First-principles data

- monoclinic ordered Si₀.₅Ge₂.₅N₄ [Pm, No. 6], (001) in-plane biaxial strain of +1.6%, no out-of-plane cell relaxation: HSE06@PBE calculated min. direct gap 3.680 eV
- cubic indium(III) nitride, at p = 3 GPa: mBJ calculated min. direct gap 0.587 eV; vs experiment: InN (zincblende, F-43m) at ambient pressure: band gap 0.61 eV (direct)
- trigonal PbGe₂Te₃ [P3̄m1, No. 164], (0001) biaxial strain, ε = -0.5%: GGA-PBE calculated min. direct gap 0.517 eV
- monoclinic indium gallium aluminum phosphide In₃Ga₂AlP₆ [C2, No. 5], at the lattice parameters of In₃Ga₂AlAs₆: GGA-PBEsol calculated min. direct gap 0.504 eV
- tetragonal ordered Sc₀.₅In₀.₅N [P4/mmm, No. 123]: GGA-PBEsol calculated min. direct gap 0.952 eV
- trigonal zirconium tin sulfide ZrSn₃S₈ [P3̄m1, No. 164]: HSE calculated min. direct gap 2.236 eV
- rhombohedral magnesium metagermanate (MgGeO₃) [R32, No. 155], (0001) biaxial strain, ε = +1.2%: HSE calculated min. direct gap 4.734 eV; vs experiment: unstrained MgGeO3 (Pbca): optical gap 5.68 eV (polycrystal, 295 K, diffuse reflectance)
- tetragonal ordered Ga₀.₅Al₀.₅Sb [P4̄m2, No. 115], (001) biaxial strain, ε = -2%: HSE06@PBE calculated min. direct gap 1.052 eV
- cubic copper(I) perrhenate (CuReO₄) [Fd3̄m, No. 227]: HSE calculated min. direct gap 2.886 eV
- monoclinic InSb₃STe₂Se₃ [Cm, No. 8]: HSE03 calculated min. direct gap 0.792 eV
- Sr3Hf2ZrO9 [P4/mmm], +3% biaxial strain in the (001) plane, other dimensions held: HSE06@PBE calculated min. direct gap 5.525 eV
- rhombohedral scandium indium aluminum oxide Sc₂InAlO₆ [R3, No. 146]: HSE calculated min. direct gap 5.647 eV